Simulation summary

formula & space group & system & experiment & theory & result \\
\hline
triclinic C$_{14}$H$_{19}$BF$_2$O$_3$ & P$\bar{1}$, No. 2 & - & - & r2SCAN+rVV10 & electrons per atom (filled shells, O 2p) 4.5; band centre from the valence band top (filled shells, O 2p) -5.02 eV; electrons per atom (filled shells, F 2p) 5.5; band centre from the valence band top (filled shells, F 2p) -4.46 eV \\
hexagonal MoCrP$_2$ & P6$_3$/mmc, No. 194 & - & - & r2SCAN & mean Bader basin volume (Mo) 13.7 Å³; mean Bader basin volume (Cr) 9.9 Å³; mean Bader basin volume (P) 16.9 Å³ \\
CdZnSe2 & Pmn21 & - & CdZnSe2 (alloy, F-43m): band gap = 2.1 eV (experimental value quoted from Adachi's 2009 compilation) & GW (G0W0@r2SCAN) & calculated least direct gap 2.09 eV; quasiparticle weight at valence top 0.78; quasiparticle weight at conduction bottom 0.81; calculated band gap with spin-orbit coupling 2.01 eV; calculated least direct gap with spin-orbit coupling 2.01 eV \\
Rb3RhO3 & Cmcm & - & - & HSE06 & calculated least direct gap 2.62 eV; calculated band gap with spin-orbit coupling 2.53 eV \\
triclinic C$_{10}$H$_{12}$F$_6$NO$_2$P & P$\bar{1}$, No. 2 & - & - & r2SCAN+rVV10 & electrons per atom (filled shells, C 2p) 2.8; band centre from the valence band top (filled shells, C 2p) -5.38 eV; electrons per atom (filled shells, H 1s) 0.6; band centre from the valence band top (filled shells, H 1s) -6.33 eV; electrons per atom (filled shells, P 3p) 0.8; band centre from the valence band top (filled shells, P 3p) -8.41 eV \\
C14H10Cl2Cu2N4 & P21/c & - & - & r2SCAN+rVV10 & mean Bader basin volume (Cu) 13.6 Å³; mean Bader basin volume (C) 10.2 Å³; mean Bader basin volume (N) 11.7 Å³; mean Bader basin volume (H) 6.2 Å³; mean Bader basin volume (Cl) 30.9 Å³ \\
orthorhombic Ti$_3$WMo$_2$B$_4$ & Amm2, No. 38 & - & - & r2SCAN & volume 11.3 Å³/atom \\
orthorhombic Sr$_7$Al$_4$Si$_9$ & Fmm2, No. 42 & - & - & r2SCAN & elastic constant (C44) 37.3 GPa; elastic constant (C55) 29.5 GPa; elastic constant (C66) 33.6 GPa \\
orthorhombic LaIr$_2$P & Cmcm, No. 63 & Ir-193 Moessbauer spectrometry & - & r2SCAN & mean isomer shift against Ir metal 0.47 mm/s \\
monoclinic K$_2$SnF$_8$ & C2/m, No. 12 & - & - & r2SCAN & calculated band gap 4.02 eV \\
monoclinic Ba$_2$PtAuZn & P2$_1$/m, No. 11 & - & - & r2SCAN & field gradient Vzz (Zn) -4.52 ×10²¹ V/m²; field gradient's asymmetry (Zn) 0.96; quadrupole coupling size (Zn) 13.3 MHz; highest NQR line (Zn) 3.55 MHz \\
tetragonal Sr$_3$Co$_2$O$_7$ & I4/mmm, No. 139 & - & - & r2SCAN+U & net moment 0.50 μB/atom \\
C3H6O2 & Pnma & - & - & r2SCAN+rVV10 & electron mass (along a) 1.6 m_e; electron mass (along b) 7.3 m_e; electron mass (along c) 7.7 m_e \\
orthorhombic NiPd$_{14}$Sb & Amm2, No. 38 & - & - & r2SCAN & mean Bader basin volume (Ni) 11.3 Å³; mean Bader basin volume (Pd) 15.2 Å³; mean Bader basin volume (Sb) 15.9 Å³ \\
K3Sb2 & C2/c & - & - & r2SCAN+rVV10 & energy of formation -0.54 eV/atom \\
Au3Bi5Sb & P31m & - & - & r2SCAN+rVV10 & width of hyperbolic range 0.00 eV; mean interband ε2 from 800 to 2500 nm 68 \\
tetragonal CaCuBN & P4/nmm, No. 129 & - & - & r2SCAN & plasma frequency 4.23 eV; rms Fermi velocity 6.04 ×10⁵ m/s; resistivity times mean free path 17.4 ×10⁻¹⁶ Ω m²; lowest plasma frequency 2.09 eV; highest plasma frequency 4.96 eV; resistivity times mean free path along best axis 12.9 ×10⁻¹⁶ Ω m² \\
tetragonal V$_4$Co$_5$ & I4/mmm, No. 139 & - & - & r2SCAN & resistivity times mean free path along worst axis 23.3 ×10⁻¹⁶ Ω m² \\
Cs2CoI4 & Pnma & - & - & r2SCAN+U+rVV10 & field gradient Vzz (Co) -0.94 ×10²¹ V/m²; field gradient's asymmetry (Co) 0.85; quadrupole coupling size (Co) 9.55 MHz; highest NQR line (Co) 1.89 MHz \\
tetragonal CaNd$_2$S$_2$F$_4$ & I4/mmm, No. 139 & - & - & r2SCAN & nearest neighbours (Ca–F) 2.37 Å; nearest neighbours (Nd–F) 2.53 Å; nearest neighbours (Nd–S) 2.90 Å \\
La2BiSbTe2 & P-4m2 & - & - & r2SCAN+rVV10 & elastic constant (C11) 107 GPa; elastic constant (C12) 50.9 GPa; elastic constant (C13) 32.0 GPa; elastic constant (C33) 87.1 GPa; elastic constant (C44) 23.2 GPa; elastic constant (C66) 65.1 GPa \\
orthorhombic Pb$_2$FePaO$_8$ & Cmmm, No. 65 & - & - & r2SCAN & net moment 0.00 μB/atom \\
cubic Cs$_2$MnSnBr$_6$ & Fm$\bar{3}$m, No. 225 & - & - & r2SCAN+U+rVV10 & net moment 0.00 μB/atom \\
orthorhombic AgBi$_2$ScS$_5$ & Cmc2$_1$, No. 36 & - & - & r2SCAN & mean electron mass 0.32 m_e \\